Calculated properties

Task: estimate the DFT (PBE) result for K₂La₂Hf₃O₁₀ [I4/mmm] (fixed K₂La₂Ti₃O₁₀ cell).
Answer: mean nearest-neighbour distance 2.089 Å and average first-shell bond length around the Hf site 1.956 Å

Task: estimate the DFT (PBEsol) result for InGaO3 [C2/m] (remark: doubtful).
Answer: directionally averaged hole effective mass (harmonic mean) 0.608 mₑ

Task: estimate the DFT-LDA result for Pb₇SSe₃Te₃ [Cm] (strained +3% in shear between [100] and [010]) (remark: doubtful: the cells may differ in a second way, such as a distortion that only some of them made, so their differences needn't come from the stated change).
Answer: E(ε) − E(0) -0.470 meV/atom and shear stress component 0.426 GPa

Q: What does revTPSS give for wurtzite CdS?
A: The computed direct gap Eg,dir is 1.295 eV.
When it is measured, the band gap is 2.42 eV (wurtzite, at Γ).

Task: estimate the SevenNet-l3i5 (machine-learned potential) result for ScAlO₃ [C2/c].
Answer: atomic volume 10 Å³/atom
When ScAlO3 (Pnma) is measured, the volume is 9.30 Å³/atom (293 K, diffraction).

Q: What does DFT (PBE) give for MnFePd [I4mm] (fixed MnFeNi cell)?
A: The mean nearest-neighbour distance is 2.400 Å and the ⟨dNN⟩ (Pd site, 12-fold coordination) is 2.573 Å.

Task: estimate the PBE+D3(BJ) result for Ga₃SeS₂ [C2/m] ((010) in-plane biaxial strain of -0.8%).
Answer: a-axis lattice constant 18.84 Å, b-axis lattice constant 3.675 Å, c 8.003 Å, theoretical density 4.369 g cm⁻³, mean nearest-neighbour distance 2.362 Å and minimum first-shell distance around S 2.338 Å

Q: What does DFT (PBEsol) give for ordered SnS₀.₂₅Se₀.₅Te₀.₂₅ [Pmmm]?
A: The lowest zone-center optical phonon frequency (negative if imaginary) is -87.00 cm-1.

Q: What does r2SCAN+D4 give for α-Si3N4 [P31c]?
A: The lowest zone-center optical phonon frequency (negative if imaginary) is 202.4 cm-1 and the direction-averaged optical dielectric constant is 4.009.
Experimentally, Si3N4 (amorphous) has an electronic permittivity of 4.2.

Task: estimate the DFT-LDA result for MgGeN₂ [P3m1] (fixed MgSiN₂ cell).
Answer: compression modulus 209 GPa

Task: estimate the DFT (PBE) result for wurtzite ZnS [P6₃mc] ((112̄0) in-plane biaxial strain of -3.6%).
Answer: a-axis lattice constant 3.776 Å, c 6.080 Å, theoretical density 4.171 g cm⁻³, mean nearest-neighbour distance 2.319 Å, minimum first-shell distance around S 2.319 Å and maximum first-shell S–neighbour separation r_max 2.342 Å
Measurements on unstrained ZnS (wurtzite 2H, P63mc) find a density of 4.084 g/cm³ (X-ray density). Measurements on unstrained ZnS (wurtzite, P63mc) find a = 3.814, c = 6.258 Å (metastable phase, stable above 1020 C).

Q: What does DFT (PBE) give for antifluorite Na₂O ((110) in-plane biaxial strain of +2.4%)?
A: The E(ε) − E(0) is 4.599 meV/atom and the mean in-plane normal stress in the tension-positive convention is 2.031 GPa.

Task: estimate the WC result for NiFe [Pm3̄m].
Answer: atomic volume 11 Å³/atom
In experiments on NiFe (P4/mmm), the volume is 11.49 Å³/atom (diffraction).

Task: estimate the rev-vdW-DF2 result for Ga₂SbBr [P6̄m2].
Answer: a-axis lattice constant 3.720 Å, c 20.05 Å, theoretical density 4.714 g cm⁻³ and mean nearest-neighbour distance 2.683 Å

Task: estimate the MS2 result for InHF₂ [P4/mmm].
Answer: atomic volume 16 Å³/atom

Task: estimate the DFT-LDA result for V₃Sb₂Se₃ [P6̄2m] (uniaxial [0001] strain of +2.4%, laterally clamped).
Answer: net magnetic moment μ 0.4 Bohr magnetons per atom

Q: What does vdW-DF-cx give for Cs₂NaLaCl₆ [P4/mmm] (P4/mmm-type order, 33% pairs of dissimilar atoms)?
A: The relative energy vs. Fm3̄m ordering is 66.93 meV/atom.

Q: What does r2SCAN meta-GGA give for NaFeO2 [C2/m] (-1% uniaxial strain along [001]) (remark: doubtful)?
A: The E(ε) − E(0) is 0.559 meV/atom and the uniaxial normal stress (compression negative) is -2.192 GPa.

Task: estimate the DFT (PBE) result for a sheet of BiAsSTe₂ (fixed BiSbSTe₂ cell) (remark: doubtful).
Answer: EA 4.7 eV

Task: estimate the DFT (PBEsol) result for Al₂SnO₅ [Cmcm] (+1.6% biaxial (001) strain at constant perpendicular cell length).
Answer: computed direct gap Eg,dir 3.187 eV

Q: What does DFT (PBEsol) give for CoNiAl₂ [P2/m] ((010) in-plane biaxial strain of +0.75%)?
A: The maximum first-shell Al–neighbour separation r_max is 2.702 Å and the (010) out-of-plane strain is -0.641 %.

Q: What does HSE06 hybrid DFT give for RbZn₄As₃ [P4/mmm]?
A: The computed direct gap Eg,dir is 0.721 eV.
In experiments on RbZn4As3 (P4/mmm), the band gap is 0.58 eV (polycrystal, Arrhenius fit of intrinsic resistivity above 595 K).

Q: What does MACE-MPA-0 (machine-learned potential) give for a sheet of ordered SnS₀.₅Se₀.₅?
A: The in-plane ⟨Y2D⟩ is 25.77 N/m.

Q: What does DFT-LDA give for CuZr [Cmcm]?
A: The density of states within about 0.2 eV of the Fermi energy is 0.932 states/eV per atom.